Computed values

TiMoC in P3m1; r2SCAN; mass density 6.875 g/cm³; average nearest-neighbour interatomic distance 2.115 angstrom; unit cell dimension a 3.005 angstrom; c-axis lattice parameter 4.814 angstrom; mean bond length between the Mo site and its 3 nearest neighbours 2.124 angstrom
NbW$_7$ in Im$\bar{3}$m; PBEsol; mass density 18.05 g/cm³; average nearest-neighbour interatomic distance 2.742 angstrom; unit cell dimension a 6.331 angstrom; mean bond length between the Nb site and its 8 nearest neighbours 2.742 angstrom
WPdSi in F$\bar{4}$3m; PBEsol; mass density 10.63 g/cm³; average nearest-neighbour interatomic distance 2.527 angstrom; unit cell dimension a 5.837 angstrom; mean bond length between the Pd site and its 8 nearest neighbours 2.527 angstrom
TiTaSi$_2$ in P4/mmm; r2SCAN; mass density 7.954 g/cm³; average nearest-neighbour interatomic distance 2.724 angstrom; unit cell dimension a 2.808 angstrom; c-axis lattice parameter 7.546 angstrom; mean bond length between the Si site and its 12 nearest neighbours 2.762 angstrom
AlBAs$_2$ in P$\bar{4}$m2; PBEsol; mass density 4.318 g/cm³; average nearest-neighbour interatomic distance 2.216 angstrom; unit cell dimension a 3.647 angstrom; c-axis lattice parameter 5.427 angstrom; mean bond length between the As site and its 4 nearest neighbours 2.279 angstrom
L12 Ag3Mg in Pm-3m; PBEsol; mass density 8.507 g/cm³; average nearest-neighbour interatomic distance 2.885 angstrom; unit cell dimension a 4.080 angstrom; mean bond length between the Mg site and its 12 nearest neighbours 2.885 angstrom [experiment: a = 4.109 Å (diffraction)]
Mg$_4$PbGe in P4/mmm; PBEsol; mass density 4.368 g/cm³; average nearest-neighbour interatomic distance 2.825 angstrom; mean Pb–neighbor distance (8 nearest neighbors) 2.903 angstrom; mean Ge–neighbor distance (8 nearest neighbors) 2.809 angstrom
CsAu in Pm$\bar{3}$m, under uniaxial strain of -1.2% in the [001] direction; PBEsol; mass density 7.592 g/cm³; average nearest-neighbour interatomic distance 3.606 angstrom; shortest center-to-vertex distance in the Au coordination polyhedron 3.606 angstrom; maximum distance from Au to its first-shell neighbors 3.606 angstrom; ⟨ε$_⊥$⟩ 0.406 % [experiment: unstrained CsAu (CsCl type, Pm-3m): density 7.065 g/cm³]
ZnAlInSe$_4$ in I$\bar{4}$; PBEsol; mass density 4.979 g/cm³; average nearest-neighbour interatomic distance 2.447 angstrom; unit cell dimension a 5.535 angstrom; c-axis lattice parameter 11.39 angstrom; mean In–neighbor distance (4 nearest neighbors) 2.600 angstrom; mean Al–neighbor distance (4 nearest neighbors) 2.412 angstrom
Sc$_3$PbSe$_4$ in Pm$\bar{3}$m; PBEsol; mass density 6.202 g/cm³; average nearest-neighbour interatomic distance 2.803 angstrom; unit cell dimension a 5.606 angstrom; mean Sc–neighbor distance (6 nearest neighbors) 2.803 angstrom; mean Pb–neighbor distance (6 nearest neighbors) 2.803 angstrom
WSi in Pm$\bar{3}$m; PBEsol; mass density 12.64 g/cm³; average nearest-neighbour interatomic distance 2.625 angstrom; unit cell dimension a 3.031 angstrom; mean bond length between the W site and its 8 nearest neighbours 2.625 angstrom
Ta3Sn in Pm-3n; r2SCAN; mass density 14.80 g/cm³; average nearest-neighbour interatomic distance 2.725 angstrom; unit cell dimension a 5.295 angstrom; mean bond length between the Ta site and its 14 nearest neighbours 3.077 angstrom [experiment: a = 5.28 Å (A15, high state of order)]
Ca$_2$Pb in Fm$\bar{3}$m; PBEsol; mass density 4.471 g/cm³; average nearest-neighbour interatomic distance 3.260 angstrom; unit cell dimension a 7.530 angstrom; mean bond length between the Ca site and its 4 nearest neighbours 3.260 angstrom
GaAl$_2$PSb$_2$ in Cm; PBEsol; mass density 4.271 g/cm³; average nearest-neighbour interatomic distance 2.467 angstrom; unit cell dimension a 13.86 angstrom; unit-cell parameter b 4.180 angstrom; c-axis lattice parameter 5.906 angstrom; angle β between the conventional lattice vectors a and c 115.2 deg
ordered Sr$_{0.5}$Ca$_{1.5}$ZnN$_2$ in Amm2; PBEsol; mass density 3.969 g/cm³; average nearest-neighbour interatomic distance 2.056 angstrom; unit cell dimension a 5.132 angstrom; unit-cell parameter b 5.141 angstrom; c-axis lattice parameter 12.52 angstrom; mean Ca–neighbor distance (5 nearest neighbors) 2.538 angstrom
YAl$_2$ in Fd$\bar{3}$m; PBEsol; mass density 3.988 g/cm³; average nearest-neighbour interatomic distance 2.919 angstrom; unit cell dimension a 7.808 angstrom; mean bond length between the Y site and its 16 nearest neighbours 3.273 angstrom [experiment: density 3.933 g/cm³ (X-ray density), a = 7.864 Å (X-ray diffraction)]